Simulation summary

With PET-OMat-S (machine-learned potential), we obtain for GaIn5Sb6 (C2/m) a volume of 28.2 Å^3/atom.
With EAM (force field), we obtain for Al8Cu3Pt (C222) (+0.75% biaxial strain in the (001) plane) a volume of 16.1 Å^3/atom.
Calculations on Li8TiO6 (P63cm) with PBE (remark: doubtful: it includes the strain energy of another functional's geometry) yield a formation energy of -2.14 eV/atom.
Calculations on SSeTeZn3 (Imm2) with PET-OMat-S (machine-learned potential) yield a formation energy of -0.63 eV/atom.
Calculations on Cd3MgS2Se2 (Cmm2) with r2SCAN (remark: without LO-TO splitting) yield a top zone-centre optical mode of 325 cm-1.
With PBE+D3(BJ), we obtain for NbSSe (R3m) a formation energy of -1.01 eV/atom.
Calculations on Cu4Se3Tl (P4/mmm) (-3% uniaxial strain along [001], other dimensions held) with PBEsol yield an average DOS within approximately ±0.2 eV of the Fermi level of 0.347 states/eV per atom, an elastic strain energy of 4.476 meV atom⁻¹ and a uniaxial tensile stress (negative in compression) of -2.465 GPa.
With AM05, we obtain for hexagonal GaMnPt a magnetization M of 1.22 μB per atom. Experiment gives it a saturation moment per atom of 1.05 μB (Ni2In type, powder, magnetometry).
Calculations on Ag8Cu7Al (P3m1) (+0.75% uniaxial strain along [11-20]) with PBE (remark: doubtful) yield an average DOS within approximately ±0.4 eV of the Fermi level of 0.291 states/eV per atom.
Calculations on BaHf2O6Pb (P4/mmm) with vdW-DF-cx (remark: doubtful: it includes the strain energy of another functional's geometry) yield a formation energy of -3.22 eV/atom.
Calculations on double perovskite barium yttrium niobate with PBEsol yield a volume of 14.8 Å^3/atom. Measurements on it find a volume of 14.99 Å³/atom (diffraction).
With r2SCAN, we obtain for trigonal tellurium (P3_121) (remark: doubtful: it relaxed to a cell whose proportions differ from the given one's by over 8%) a volume of 36.4 Å^3/atom. Experiment gives it a volume of 33.94 Å³/atom (diffraction).